First-principles data

sphalerite-type cadmium telluride by PBE+D3 (remark: doubtful) → mean electronic relative permittivity 8.861, long-wavelength refractive index (mean over directions) 2.977; vs lab value: electronic permittivity = 7.21, refractive index = 2.6 (approximate)
SnSi4Ge5 [I-4], +1% uniaxial strain along [001] by GLLB-SC → hole mass (harmonic mean over directions) 0.148 m_e
SnGe$_{2}$N$_{4}$ [Imma], (001)-plane biaxial strain: +0.75% by HSE06@PBE → calculated band gap 1.4 eV
WGeSi [Cmmm], (001)-plane biaxial strain: -2.4% by PBE → volume 14 Å³/atom
PdNiGaAl [P4mm] by PBEsol → lattice constant a 2.942 Å, lattice constant c 6.000 Å, density 8.371 g/cm³, mean distance to the nearest neighbour 2.523 Å
AlIn2GaO6 [R3] by MACE-MPA-0 (machine-learned potential) (remark: without LO-TO splitting) → top optical phonon 629 cm-1
Mn$_{2}$CoFe [F$\bar{4}$3m], (111)-plane biaxial strain: +1% by MACE-MPA-0 (machine-learned potential) → energy relative to the unstrained cell 2.002 meV/atom, mean in-plane stress, positive in tension 2.806 GPa
RePb$_{2}$LiO$_{6}$ [Fm$\bar{3}$m] by SevenNet-l3i5 (machine-learned potential) → bulk modulus 78 GPa
Ti$_{3}$HfO$_{8}$ [Cmmm] by PET-OMAD-S (machine-learned potential) → volume 11 Å³/atom
In$_{3}$NPAs [P3m1], (0001)-plane biaxial strain: +4.5% by PBE → volume 25 Å³/atom
CrNaSe$_{2}$ [R$\bar{3}$m], +3% [0001]/[1$\bar{1}$00] shear strain by SCAN → net moment 0.8 μB/atom; vs lab value: unstrained CrNaSe2 (R-3m): saturation moment per atom = 0.75 μB (single crystal, in a saturating field, 2 K, SQUID magnetometry)
Ga$_{5}$Ca [F$\bar{4}$3m] by PW91 → density of states at the Fermi level 0.593 states/eV per atom